At the DFT (PBEsol) level, ordered Si0.5Sn0.5 in No. 8 (+1.5% isotropic strain within the (001) plane) shows a strain energy of 4.167 meV per atom and a half-trace of the in-plane stress tensor (compression negative) of 1.649 GPa. According to r2SCAN meta-GGA, rutile-type tungsten(IV) oxide has an electronic density of states near the Fermi level (within about 0.2 eV) of 0.230 states/eV per atom. According to PET-OMat-S (machine-learned potential), half-Heusler HfNiPb has a shear modulus (VRH average) of 65.86 GPa, a polycrystalline Young's modulus (Hill) of 166.8 GPa, a C11 of 221.6 GPa, a C12 of 67.25 GPa, a C44 of 59.23 GPa and a Poisson's ratio (Voigt–Reuss–Hill average) of 0.266. According to DFT (PBEsol), LiO2V in No. 166 has an electronic density of states near the Fermi level (within about 0.2 eV) of 0.530 states/eV per atom and a ⟨v_F⟩ of 2.887 10⁵ m/s. According to PBE0, Al2InN3 in No. 156 has a calculated E_g of 2.92 eV. At the DFT (PBEsol) level, RbLaS2 in R-3m (+0.8% uniaxial strain along [0001]) (remark: without LO-TO splitting) shows a highest phonon wavenumber at q = 0 (without LO–TO splitting) of 239 cm⁻¹. According to DFT-LDA, HfN in P63/mmc has an average volume per atom of 11.6 A^3/atom. When HfN (Fm-3m) is measured, the volume is 11.53 Å³/atom (diffraction). According to PET-OMat-S (machine-learned potential), CsMg8Y in No. 12 has an average volume per atom of 30.0 A^3/atom. At the HSE06@PBE level, trigonal elemental selenium (external pressure of 0.5 GPa) shows a calculated minimum direct energy gap of 0.985 eV. In experiments on Se (P3221) at ambient pressure, the smallest direct gap is 1.95 eV (at an unstated temperature). According to DFT (PBE), Ag2MnO8V3 in No. 160 (remark: not the ground state) has a heat of formation of -1.66 eV per atom. At the DFT-LDA level, HfO4W in No. 65 (remark: doubtful: it includes the strain energy of another functional's geometry) shows a heat of formation of -2.92 eV per atom. According to DFT (PBEsol), BiMnO6Sr2 in No. 225 has a heat of formation of -2.07 eV per atom. At the AM05 level, GaInSc2Se6 in No. 164 shows a heat of formation of -0.93 eV per atom. According to SCAN, a two-dimensional structure of ordered SnS0.5Se0.5 (uniaxial Δa/a_0 = +2.4%, with a the shortest lattice vector) (remark: doubtful) has an ionisation energy of 4.52 eV. At the DFT (PBE) level, ClTa2 in No. 12 shows an electronic density of states near the Fermi level (within about 0.2 eV) of 0.666 states/eV per atom and a ⟨v_F⟩ of 4.074 10⁵ m/s. At the DFT (PBEsol) level, Sc6InN7 in R-3m (at 2 GPa) shows a calculated E_g of 0.16 eV.